Calculations on hafnium tin carbide MAX phase in No. 194 with B3LYP yield a volume of 17.9 Å³/atom.

Calculations on ErPt3 in Pm-3m with OFR2 yield a volume of 16.6 Å³/atom. In experiments on it, the volume is 16.63 Å³/atom (diffraction).

With GGA-PBEsol, we obtain for MgCu2-type Al₂Sc a volume of 17.8 Å³/atom.

Calculations on hexagonal copper monoselenide with HSE yield a volume of 20.3 Å³/atom. In experiments on it, the volume is 19.31 Å³/atom (diffraction).

With RPBE, we obtain for K2B4O7 in P-1 a volume of 13.1 Å³/atom. Experiment gives it a volume of 11.92 Å³/atom (diffraction).

Calculations on Na2B8O13 in P21/c with GGA-PBE yield a volume of 11.3 Å³/atom. In the lab, it shows a volume of 10.47 Å³/atom (diffraction).

With vdW-DF3-opt2, we obtain for CrB-type HfPt a volume of 18.5 Å³/atom. Experiment gives HfPt (Pm-3m) a volume of 16.85 Å³/atom (diffraction).

With HSE06+D3, we obtain for cadmium telluride (CdTe) a volume of 33.5 Å³/atom. Measurements on it find a volume of 34.01 Å³/atom (diffraction).

With rev-vdW-DF2, we obtain for CdI2-type magnesium iodide a volume of 34.3 Å³/atom. Experiment gives it a volume of 34.18 Å³/atom (150 K, diffraction).

With vdW-DF3-opt2, we obtain for half-Heusler NiSbTi a volume of 17.2 Å³/atom. In experiments on it, the volume is 16.92 Å³/atom (diffraction).

With HSE06+D3, we obtain for Ba₂GdInTe₅ in No. 36 a volume of 34.3 Å³/atom. Experiment gives Ba2GdInTe5 (Cmc21) a volume of 35.32 Å³/atom (153 K, diffraction).

Calculations on fluorite terbium dioxide (4f states included as valence states) with GGA-PBE yield a volume of 12.5 Å³/atom. In experiments on TbO2 (Fm-3m), the volume is 11.85 Å³/atom (diffraction).

Calculations on cubic antiperovskite CMgNi₃ with GGA-PBEsol yield a volume of 10.7 Å³/atom.

Calculations on Al₄B₁₄Ba₆O₃₃ in No. 2 with HSEsol yield a volume of 12.3 Å³/atom. Measurements on it find a volume of 12.44 Å³/atom (290 K, diffraction).

Calculations on cubic Laves phase Ir₂La with B3LYP yield a volume of 19.8 Å³/atom. In experiments on Ir2La (Fd-3m), the volume is 18.92 Å³/atom (diffraction).

With RPBE, we obtain for SrB4O7 in Pmn21 a volume of 8.9 Å³/atom. In the lab, it shows a volume of 8.42 Å³/atom (diffraction).